Within PBE+D3, the (110) surface plane of zinc-blende gallium phosphide (21.1 Å slab) is found to have an ionization potential of 5.33 eV. When it is measured, the ionisation energy is 6.01 eV ((110) face).

Within vdW-DF-cx, a neutral Cu vacancy (site 1 of 6) in Cu6SeS5 [P3m1] (36-atom cell, from the pure elements) (remark: doubtful: it includes the strain energy of another functional's geometry) is found to have a defect formation energy of 0.31 eV.

Sc2InN3 [C2/m] was studied in GGA-PBEsol, where its unit-cell parameter a equals 10.56 Å, its b-axis lattice constant equals 3.221 Å and its unit cell dimension c equals 9.077 Å.

Within PBE+D3, Ge at the Al position in ordered Ga0.75Al0.25As [Amm2] (on 1 of 4 sublattice sites) (remark: doubtful: it includes the strain energy of another functional's geometry) is found to have a substitution energy of 1.50 eV.